DFT results

HSE run on GaB3As3Sb in P3m1, no. 156 finished: volume per atom = 17 Å³/atom
GGA-PBEsol run on MgScCo2Ni2 in Imm2, no. 44 finished: volume per atom = 13 Å³/atom
HSE run on K2NiF4-type dicalcium silicate in I4/mmm, no. 139 finished: volume per atom = 11 Å³/atom; vs measured: Ca2SiO4 (P21/c): volume 12.33 Å³/atom (diffraction)
r²SCAN run on Rb3CuI2 in Immm, no. 71 (remark: without LO-TO splitting) finished: highest Γ-point phonon frequency = 83 cm⁻¹
HSEsol run on InGa2AlO6 in R-3, no. 148 finished: calculated Eg = 4.3 eV
TASK run on SnGeSi in P3m1, no. 156, under biaxial strain of -1% in the (0001) plane finished: calculated min. direct gap = 0.286 eV
r2SCAN+D3(BJ) run on MgZnY4O8 in F-43m, no. 216 finished: ε(0) = 14
HSE run on wurtzite zinc sulfide in P6_3mc, no. 186, under biaxial strain of +2% in the (10-10) plane finished: calculated Eg = 3.0 eV; vs measured: unstrained ZnS (2H, P63mc): band gap 3.91 eV (2 K, gap at Gamma)